PET-OMAD-S (machine-learned potential) gives rhombohedral ordered Mg0.5Zn0.5O (space group R-3m) ([1-100] axis strained uniaxially by +1%) (remark: without LO-TO splitting) a maximum zone-center phonon frequency (no LO-TO splitting) of 531 cm^-1. PW91 predicts that tetragonal Lu1 Nb1 O4 (space group P-4m2) (at 8 gigapascals) has a computed electronic band gap of 1.3 eV. optB88-vdW predicts that trigonal Au1 Ga1 Te2 (space group P3m1) (-2% (0001) biaxial strain) has a density of states N(E) averaged over approximately E_F ± 0.2 eV of 0.416 states/eV per atom, a ΔE vs. the undeformed cell of 6.716 meV atom⁻¹ and an average in-plane stress (σ_xx + σ_yy)/2 (tensile > 0) of -1.471 GPa. Experimentally, Sb (Pm-3m) at ambient pressure has a volume of 31.55 Å³/atom (diffraction). rSCAN gives cubic Sb (space group Pm-3m) (at 4.5 gigapascals) a volume of 28 A^3/atom. DFT-PBEsol gives orthorhombic Al1 Cl8 Mg2 Tl1 (space group Cmmm) (at 2 gigapascals) a lattice constant a of 8.063 angstrom, a b-axis lattice constant of 8.608 angstrom, a unit-cell edge length c of 7.960 angstrom, a volumetric mass density of 3.388 g/cm³, an average distance from each atom to its closest neighbor of 2.413 angstrom and a minimum first-shell coordination distance d_min of Cl of 2.276 angstrom. DFT-PBEsol predicts that cubic Ca1 Cr1 Nb1 O6 Pb1 (space group F-43m) has a net spin moment of 0.3 μ_B/atom. GFN1-xTB (tight binding) predicts that B2NP (space group Amm2) (at 3 GPa) (remark: doubtful) has a harmonic mean of the directional hole effective masses of 0.550 m_0. r²SCAN+rVV10 gives GaAlO3 (space group R3c) (at 2.5 GPa) a volume of 9 A^3/atom. PET-OMAD-S (machine-learned potential) gives tetragonal B1 In1 Sb2 (space group P-4m2) (+2% equibiaxial strain in (001), other strain components zero) a lowest zone-centre optic mode frequency (negative when imaginary) of 73.67 cm^-1. PET-OMAD-S (machine-learned potential) predicts that trigonal C1 Si3 (space group P3m1) ([0001] axis strained uniaxially by +0.5%) has a lowest zone-centre optic mode frequency (negative when imaginary) of 171.7 cm^-1. PBE+SOC gives CoNiSe2 (space group P-3m1) a computed electronic band gap of 0.0 eV. DFT-PBEsol gives cubic Ni1 Ti2 (space group Fm-3m) a volumetric mass density of 5.343 g/cm³, an average distance from each atom to its closest neighbor of 2.498 angstrom, a lattice constant a of 5.769 angstrom and an average Ti-site bond length (4 nearest neighbors) of 2.498 angstrom. DFT-PBEsol gives orthorhombic Nb1 Rh1 (space group Pmma) a density of states N(E) averaged over approximately E_F ± 0.2 eV of 1.010 states/eV per atom and a mean Fermi speed of 4.031 10⁵ m/s. DFT-r2SCAN predicts that tetragonal Ba2 O6 Ru1 Ti1 (space group P4/mmm) has a density of states N(E) averaged over approximately E_F ± 0.2 eV of 0.138 states/eV per atom, a spin polarization near E_F of -75.23 % and a largest on-site spin moment of 1.392 μB. PET-OMAD-S (machine-learned potential) gives monoclinic Hf5 N7 Zr2 (space group C2/m) (+2% (010) biaxial strain) a volume of 12 A^3/atom. rev-vdW-DF2 gives a 2D slab of ordered GeSe0.5Te0.5 (in-plane uniaxial ε = +1%, ⊥ shortest lattice translation) a harmonic mean of the directional hole effective masses of 0.135 m_0, a ΔE vs. the undeformed cell of 0.304 meV atom⁻¹ and a uniaxial stress (tension positive) of 0.425 N/m.